{"compound": "ScAl₃O₆", "space_group": "#146", "method": "GW (G₀W₀@PBE)", "calculated bandgap energy [eV]": 7.96}
{"compound": "Nb₃CN₂", "space_group": "#59", "system": "(001)-plane biaxial strain: -2%", "method": "WC", "DOS near E_F (about ±0.4 eV) [states/eV per atom]": 0.445}
{"compound": "MnZrO₃", "space_group": "#148", "method": "PBE+U", "calculated bandgap energy [eV]": 3.63}
{"compound": "ordered Cd₀.₅Mg₀.₅S₀.₅Se₀.₅", "space_group": "#156", "system": "ε_biax = +1.5% in the (112̄0) plane, all other strains zero", "method": "DFT (LDA)", "calculated bandgap energy [eV]": 1.05}
{"compound": "germanium dioxide (GeO₂)", "space_group": "#198", "expt.": "GeO2 (P42/mnm): volume 9.20 Å³/atom (diffraction)", "method": "CHGNet 0.3.0 (machine-learned potential)", "mean atomic volume [Å^3/atom]": 16.5}
{"compound": "AlB₃N₄", "space_group": "#115", "system": "ε_biax = +3% in the (110) plane, all other strains zero", "method": "SCAN", "calculated bandgap energy [eV]": 3.60}
{"compound": "TiCo₂Be", "space_group": "#225", "system": "(110)-plane biaxial strain: +2.25%", "method": "DFT-PBEsol", "calculated bandgap energy [eV]": 0.00}
{"compound": "Hf₂NSe", "space_group": "#25", "method": "MACE-MPA-0 (machine-learned potential)", "mean atomic volume [Å^3/atom]": 15.8}